Computed values

Formula & Symmetry & System & Functional & Remark & Result & experiment \\
\hline
RuRhCoNi & Pm & 1 + 1 superlattice & GGA-PBEsol & - & density of states N(E) averaged over approximately E$_{F}$ ± 0.4 eV 1.280 states/eV per atom; spin polarization near E$_{F}$ -22.83 %; maximum spin magnetic moment on a single atom 1.750 μB & - \\
ordered Ta$_{0.5}$Nb$_{0.5}$Si$_{0.75}$Ge$_{0.25}$ & #6 & - & LDA+SOC & - & density of states N(E) averaged over approximately E$_{F}$ ± 0.4 eV 0.439 states/eV per atom & - \\
BaSrW2O6 & P4/mmm & - & GGA-PBE & - & density of states N(E) averaged over approximately E$_{F}$ ± 0.4 eV 0.334 states/eV per atom & - \\
hcp Co & - & - & WC & - & density of states N(E) averaged over approximately E$_{F}$ ± 0.4 eV 1.001 states/eV per atom; spin polarization near E$_{F}$ -40.91 %; maximum spin magnetic moment on a single atom 1.611 μB & ordered moment 1.71 μB (powder, for Co) \\
ordered Mo$_{0.5}$W$_{0.5}$GeSi & #99 & (2+2) SL & TPSS & doubtful: the k-mesh, or the interpolation on it, may be too coarse & density of states N(E) averaged over approximately E$_{F}$ ± 0.4 eV 0.178 states/eV per atom & - \\
NbWAl$_{10}$ & #149 & (1+1) SL & LDA (VWN) & doubtful & density of states N(E) averaged over approximately E$_{F}$ ± 0.4 eV 0.313 states/eV per atom & - \\
AlFe2 & Fd-3m & - & SCAN & - & density of states N(E) averaged over approximately E$_{F}$ ± 0.4 eV 0.634 states/eV per atom; spin polarization near E$_{F}$ -17.98 %; maximum spin magnetic moment on a single atom 2.168 μB & - \\
ZrHf$_{2}$PdSi$_{4}$ & #6 & - & GGA-PBEsol & - & density of states N(E) averaged over approximately E$_{F}$ ± 0.4 eV 0.493 states/eV per atom & - \\
TaVNb$_{2}$As$_{2}$P$_{2}$ & #25 & (1+1) SL & r²SCAN & - & density of states N(E) averaged over approximately E$_{F}$ ± 0.4 eV 0.279 states/eV per atom & - \\
Ag & - & - & GGA-PBE & doubtful & density of states N(E) averaged over approximately E$_{F}$ ± 0.4 eV 0.273 states/eV per atom & - \\
ordered Hf$_{0.5}$Ti$_{0.5}$VSi$_{4}$ & #38 & - & GGA-PBEsol & - & density of states N(E) averaged over approximately E$_{F}$ ± 0.4 eV 0.511 states/eV per atom & - \\
Pt2CuAl & P4/mmm & - & GGA-PBEsol & - & density of states N(E) averaged over approximately E$_{F}$ ± 0.4 eV 0.199 states/eV per atom & - \\
Pt2NiPdGe2Si2 & Pm & 2 + 2 superlattice & GGA-PBEsol & - & density of states N(E) averaged over approximately E$_{F}$ ± 0.4 eV 0.283 states/eV per atom & - \\
Co$_{6}$NiPd & #31 & (2+2) SL & r²SCAN+rVV10 & - & density of states N(E) averaged over approximately E$_{F}$ ± 0.4 eV 0.820 states/eV per atom; spin polarization near E$_{F}$ -69.15 %; maximum spin magnetic moment on a single atom 1.934 μB & - \\
γ-TiAl & #123 & (1+1) SL & GGA-PBE & - & density of states N(E) averaged over approximately E$_{F}$ ± 0.4 eV 0.871 states/eV per atom; orientationally averaged unscreened plasma frequency 4.909 eV; basal-plane Drude plasma energy ħω_p 5.079 eV; free-carrier plasma energy in the c direction 4.552 eV; orientationally averaged ρλ figure of merit 8.727 10⁻¹⁶ Ω m²; in-plane ρλ product 8.125 10⁻¹⁶ Ω m² & - \\
MnFeCoNi$_{2}$ & #6 & (1+1) SL & RPBE & - & density of states N(E) averaged over approximately E$_{F}$ ± 0.4 eV 1.176 states/eV per atom; spin polarization near E$_{F}$ -31.89 %; maximum spin magnetic moment on a single atom 3.107 μB & - \\
CuNi$_{2}$Ge$_{2}$ & #51 & - & LDA & - & density of states N(E) averaged over approximately E$_{F}$ ± 0.4 eV 0.484 states/eV per atom & - \\
Ta$_{6}$SnSb & #200 & (1+1) SL & PW91 & doubtful & density of states N(E) averaged over approximately E$_{F}$ ± 0.4 eV 0.678 states/eV per atom & - \\
ZrSnSe4 & P2/m & - & LDA & - & density of states N(E) averaged over approximately E$_{F}$ ± 0.4 eV 0.283 states/eV per atom & - \\
PdNiGe$_{2}$ & #26 & - & GGA-PBEsol & - & density of states N(E) averaged over approximately E$_{F}$ ± 0.4 eV 0.324 states/eV per atom & - \\
ordered TiSe$_{0.5}$S$_{0.5}$ & #14 & (2+2) SL & GGA-PBE & doubtful: the average over energy may be far from the value at the Fermi level itself, and can even change the other way & density of states N(E) averaged over approximately E$_{F}$ ± 0.4 eV 0.643 states/eV per atom & - \\
CoCuAlAs & Pmn21 & - & GGA-PBEsol & - & density of states N(E) averaged over approximately E$_{F}$ ± 0.4 eV 0.456 states/eV per atom & - \\
ordered Zr$_{0.5}$Ti$_{0.5}$ & #187 & (3+3) SL & GGA-PBEsol & - & density of states N(E) averaged over approximately E$_{F}$ ± 0.4 eV 1.211 states/eV per atom; orientationally averaged unscreened plasma frequency 3.136 eV; basal-plane Drude plasma energy ħω_p 3.455 eV; free-carrier plasma energy in the c direction 2.374 eV; orientationally averaged ρλ figure of merit 17.28 10⁻¹⁶ Ω m²; in-plane ρλ product 14.91 10⁻¹⁶ Ω m² & - \\
PdRh & #166 & (1+1) SL & AM05 & - & density of states N(E) averaged over approximately E$_{F}$ ± 0.4 eV 1.635 states/eV per atom & - \\
CuAgIn5Sn & P4mm & 1 + 1 superlattice & WC & - & density of states N(E) averaged over approximately E$_{F}$ ± 0.4 eV 0.394 states/eV per atom & - \\
Ni$_{2}$GeAl & #123 & - & r²SCAN & - & density of states N(E) averaged over approximately E$_{F}$ ± 0.4 eV 0.339 states/eV per atom & - \\
PbSiGe2 & R3m & - & TPSS & - & density of states N(E) averaged over approximately E$_{F}$ ± 0.4 eV 0.161 states/eV per atom & - \\
Al$_{4}$N$_{2}$PAs & #6 & - & PW91 & - & density of states N(E) averaged over approximately E$_{F}$ ± 0.4 eV 0.081 states/eV per atom & - \\
BaCaZrNbO$_{6}$ & #38 & (2+2) SL & r²SCAN & - & density of states N(E) averaged over approximately E$_{F}$ ± 0.4 eV 0.141 states/eV per atom & - \\
CoPdPtNi$_{2}$ & #6 & (1+1) SL & GGA-PBE & - & density of states N(E) averaged over approximately E$_{F}$ ± 0.4 eV 1.263 states/eV per atom; spin polarization near E$_{F}$ -61.07 %; maximum spin magnetic moment on a single atom 1.924 μB & - \\
ZrHfTiPdSi4 & Pm & 2 + 2 superlattice & GGA-PBEsol & - & density of states N(E) averaged over approximately E$_{F}$ ± 0.4 eV 0.547 states/eV per atom & - \\
TiNbTa2Si8 & C222 & 1 + 1 superlattice & r²SCAN & - & density of states N(E) averaged over approximately E$_{F}$ ± 0.4 eV 0.291 states/eV per atom & - \\